Calculated properties

O$_2$TeYb$_2$ in P$\bar{3}$m1, #164, P = 3 GPa / HSE06 / length of lattice vector a: 3.771 Å / c-axis lattice parameter: 7.010 Å / volumetric mass density: 9.728 g cm⁻³ / mean NN distance: 2.368 Å / ⟨d$_{NN}$⟩ (Te site, 6-fold coordination): 3.058 Å
As$_2$Mg$_2$O$_7$ in P$\bar{1}$, #2 / r2SCAN / length of lattice vector a: 4.806 Å / cell length b: 5.408 Å / c-axis lattice parameter: 10.68 Å / volumetric mass density: 3.952 g cm⁻³ / mean NN distance: 1.741 Å; vs lab value: As2Mg2O7 (thortveitite type, C2/m): density 3.982 g/cm³ (directly measured density)
CO$_2$ in Pbcn, #60, (100)-plane biaxial strain: -1.5% / HSE06+D3 / length of lattice vector a: 4.918 Å / cell length b: 6.323 Å / c-axis lattice parameter: 5.848 Å / volumetric mass density: 1.607 g cm⁻³ / mean NN distance: 1.162 Å / distance from carbon to the closest atom in its first coordination shell: 1.162 Å; vs lab value: unstrained CO2 (dry ice, Pa-3): density 1.563 g/cm³
Sr2CuWO6 in C2/m / r2SCAN / length of lattice vector a: 10.06 Å / cell length b: 5.444 Å / c-axis lattice parameter: 5.483 Å / volumetric mass density: 6.839 g cm⁻³ / mean NN distance: 2.040 Å / conventional-cell β: 123.0 degrees
Pd$_5$Pt$_3$V$_4$ in C2, #5 / r2SCAN / length of lattice vector a: 9.014 Å / cell length b: 8.328 Å / c-axis lattice parameter: 4.651 Å / volumetric mass density: 12.82 g cm⁻³ / mean NN distance: 2.661 Å / conventional-cell β: 101.3 degrees
In$_2$MgN$_4$Sn in Pmm2, #25 / r2SCAN / length of lattice vector a: 3.664 Å / cell length b: 4.698 Å / c-axis lattice parameter: 6.549 Å / volumetric mass density: 6.315 g cm⁻³ / mean NN distance: 2.100 Å
C$_7$Si$_6$Sn in Imm2, #44 / HSE06 / length of lattice vector a: 3.134 Å / cell length b: 22.03 Å / c-axis lattice parameter: 4.437 Å / volumetric mass density: 4.024 g cm⁻³ / mean NN distance: 1.895 Å
LiNbO3-type GeO$_3$Zn / HSE06 / length of lattice vector a: 5.018 Å / c-axis lattice parameter: 13.06 Å / volumetric mass density: 6.508 g cm⁻³ / mean NN distance: 1.892 Å / distance from zinc to the closest atom in its first coordination shell: 1.986 Å / longest Zn–neighbour distance in the first coordination sphere: 1.986 Å
IrNb$_3$ in Pm$\bar{3}$n, #223 / r2SCAN / length of lattice vector a: 5.147 Å / volumetric mass density: 11.47 g cm⁻³ / mean NN distance: 2.649 Å / distance from niobium to the closest atom in its first coordination shell: 2.573 Å / longest Nb–neighbour distance in the first coordination sphere: 3.152 Å; vs lab value: a = 5.131 Å (A15, 298 K), density 11.52 g/cm³
Se$_2$Si in Ibam, #72, P = 6 GPa / HSE06+D3 / length of lattice vector a: 5.548 Å / cell length b: 8.572 Å / c-axis lattice parameter: 5.665 Å / volumetric mass density: 4.586 g cm⁻³ / mean NN distance: 2.252 Å / distance from silicon to the closest atom in its first coordination shell: 2.252 Å; vs lab value: Se2Si (Ibam): a = 6.003 Å (quoted from Pearson's Handbook, on the paper's own axes); Se2Si (Ibam) at ambient pressure: density 3.65 g/cm³
Hf3ZrS8 in R-3m / r2SCAN+D3(BJ) / length of lattice vector a: 7.272 Å / c-axis lattice parameter: 17.94 Å / volumetric mass density: 5.355 g cm⁻³ / mean NN distance: 2.537 Å
HfS$_4$Sn in C2/m, #12, (100)-plane biaxial strain: -1.5% / HSE06+D3 / length of lattice vector a: 13.66 Å / cell length b: 3.568 Å / c-axis lattice parameter: 6.255 Å / volumetric mass density: 5.166 g cm⁻³ / mean NN distance: 2.522 Å / distance from tin to the closest atom in its first coordination shell: 2.525 Å
Pd$_3$Si$_4$ in C2/m, #12, (100)-plane biaxial strain: +1% / r2SCAN / length of lattice vector a: 11.83 Å / cell length b: 3.708 Å / c-axis lattice parameter: 5.104 Å / volumetric mass density: 6.435 g cm⁻³ / mean NN distance: 2.444 Å / distance from palladium to the closest atom in its first coordination shell: 2.459 Å
CoO$_6$Sr$_2$U in Fm$\bar{3}$m, #225 / PBEsol / length of lattice vector a: 8.130 Å / volumetric mass density: 7.023 g cm⁻³ / mean NN distance: 2.179 Å
ScSiSm in I4/mmm, #139 / PBEsol / length of lattice vector a: 4.241 Å / c-axis lattice parameter: 15.68 Å / volumetric mass density: 5.264 g cm⁻³ / mean NN distance: 2.938 Å; vs lab value: a = 4.255, c = 15.56 Å (diffraction)
Mn$_3$P in I$\bar{4}$, #82 / PBEsol / length of lattice vector a: 8.779 Å / c-axis lattice parameter: 4.366 Å / volumetric mass density: 7.728 g cm⁻³ / mean NN distance: 2.234 Å; vs lab value: a = 9.16, c = 4.59 Å (Cr3P type), density 6.7 g/cm³